Calculated properties

When Mg2CdBi2 (space group Pbcn, orthorhombic) is calculated with r²SCAN, the E_f is -0.16 eV per atom.

We ran r2SCANh on LaYI3Cl3 (space group P-6, hexagonal) and found that its E_f is -2.18 eV per atom.

We ran HSE on BiGeSbO6 (space group P312) and found that its E_f is -1.47 eV per atom.

When Li2GeTeO6 (space group R3, rhombohedral) is calculated with GGA-PBE, the E_f is -1.57 eV per atom.

We ran r²SCAN on K3LiIrO4 (space group C2/m, monoclinic) and found that its E_f is -1.41 eV per atom.

We ran r2SCAN+U+rVV10 on CrVO3 (space group R-3, rhombohedral) and found that its E_f is -2.46 eV per atom.

When B3O4Cl (space group P21, monoclinic) is calculated with r2SCAN+rVV10, the E_f is -2.31 eV per atom.

When CaYIr4Ge4 (space group P4/mmm, tetragonal) is calculated with r²SCAN, the E_f is -0.78 eV per atom.

We ran r2SCAN+rVV10 on Ni5V2O8F4 (space group P-1) and found that its E_f is -2.06 eV per atom.

When ordered NiSe1.5S0.5 (space group P2/m, monoclinic) is calculated with r²SCAN, the E_f is -0.33 eV per atom.

We ran GGA-PBE on U5Sb3Te (space group P63/mcm, hexagonal) and found that its E_f is -0.23 eV per atom.

When Mn2Fe3Co (space group P4mm, tetragonal) is calculated with r²SCAN, the E_f is -0.05 eV per atom.

When Co3NiBeB3 (space group Pmc21, orthorhombic) is calculated with GGA-PBEsol, the E_f is -0.43 eV per atom.

We ran r2SCAN+U on NaUWO6 (space group P21) and found that its E_f is -2.71 eV per atom.

We ran r²SCAN on Rh2MoO6 (space group P2, monoclinic) and found that its E_f is -1.39 eV per atom.

As measured, ScCo2 (Fd-3m) has a formation enthalpy of -97.49 kJ/mol (powder, direct synthesis calorimetry). When cubic Laves phase ScCo2 (NSP calculation) is calculated with r²SCAN, the E_f is -0.13 eV per atom.

We ran r2SCAN+rVV10 on nickel orthovanadate (space group R-3m, rhombohedral) and found that its E_f is -1.99 eV per atom.

When Ca2CdSnS4 (space group Pmm2, orthorhombic) is calculated with r²SCAN, the E_f is -1.50 eV per atom.

We ran r2SCAN+U on Zn2Mn3O8 (space group C2/m, monoclinic) and found that its E_f is -1.83 eV per atom.

When BaTb2O4 (space group Pnma, orthorhombic) is calculated with r2SCAN+rVV10, the E_f is -3.65 eV per atom.

We ran r²SCAN on InNbO3 (space group R3m, rhombohedral) and found that its E_f is -2.17 eV per atom.

We ran r²SCAN on LuBi(BO3)2 (space group P-1, triclinic) and found that its E_f is -2.65 eV per atom.

When Ge4P3H7 (space group R3, rhombohedral) is calculated with r²SCAN, the E_f is 0.06 eV per atom.

When CuNiF7 (space group P-1, triclinic) is calculated with GGA-PBE, the E_f is -1.28 eV per atom.

We ran r²SCAN on Y3Au7In2 (space group Immm, orthorhombic) and found that its E_f is -0.75 eV per atom.

When Ba3SnSe3Cl2 (space group P63/mcm, hexagonal) is calculated with r2SCAN+rVV10, the E_f is -2.13 eV per atom.

We ran r²SCAN on GdMg4Rh5 (space group P4/m, tetragonal) and found that its E_f is -0.54 eV per atom.

When RbPdAuCl4 (space group P-1, triclinic) is calculated with r²SCAN, the E_f is -0.99 eV per atom.

When Y2CoZn (space group Pmn21, orthorhombic) is calculated with GGA-PBE, the E_f is -0.26 eV per atom.

When Cs2Hg(SeO3)2 (space group R-3m) is calculated with r²SCAN, the E_f is -1.20 eV per atom.

When KPbAlO4 (space group I-4) is calculated with GGA-PBE, the E_f is -1.73 eV per atom.

We ran GGA-PBE on Ta2Nb3Si2B (space group Ima2) and found that its E_f is -0.66 eV per atom.